First-principles data

With PBEsol+DMFT at 600 K with a fixed double counting, we obtain for Mn₅ZnGa₄ (P4/mmm, #123) a magnetic-ion character at the poorer band edge in DMFT, set to 0 if gapless or if a wide band determines the gap of 0.00 % and a mean persistent Mn moment (DMFT) of 2.97 Bohr magnetons. With r2SCAN meta-GGA, we obtain for the (10-10) surface of Sc3ZnGa2 (P-3m1) a work function Φ of 3.60 eV. Calculations on Ba(PF₆)₂ (P-4m2, #115) with r²SCAN+rVV10 yield a magnetization M of 0.00 μB per atom. Calculations on Hf2ZrC2 (R-3m) (compare: mixture) with PBEsol against the same mixture relaxed again yield a formation energy with respect to competing phases (PBEsol) of 48 meV/atom. In experiments on TaMoN (P4/nmm), the volume is 12.34 Å³/atom (diffraction). With the RPA on the volume (on r²SCAN's orbitals), we obtain for TaMoN (P4/nmm, #129) a volume in the random-phase approximation of 12.26 A^3/atom. With HSE06 hybrid DFT, we obtain for LiSrP₃O₉ (P-1, #2) a computed smallest direct band-gap energy Eg,dir of 7.74 eV. Calculations on Cs3YF6 (I4/mmm) with G0W0 with the Bethe-Salpeter equation (from r²SCAN) yield a computed optical bandgap at the G0W0/BSE level of 8.21 eV, a lowest G₀W₀-BSE excitation energy at Q = 0 of 8.25 eV and a computed binding energy of the exciton associated with the optical gap of 1.16 eV. With r2SCAN meta-GGA, we obtain for the (11-20) surface of Zn₄SeS₃ (R3m, #160) an IP of 6.16 eV. With the RPA on formation and cohesion (on r²SCAN's orbitals), we obtain for Ba3Sc2O7 (I4/mmm) a RPA atomization energy per atom of 5.58 eV/atom and a RPA energy of formation ΔEf of -3.04 eV/atom. Calculations on the (110) surface of MgCu4Sn-type LaMgNi₄ (spin polarization neglected) with r²SCAN+rVV10 yield a work function Φ of 3.69 eV. Calculations on the (110) surface of Cr3MnAl2 (P4mm) with r2SCAN meta-GGA yield a work function Φ of 4.63 eV. Calculations on the (10-14) surface of Pb₂SeS (R-3m, #166) with r²SCAN+rVV10 yield a specific surface energy of 0.38 J/m².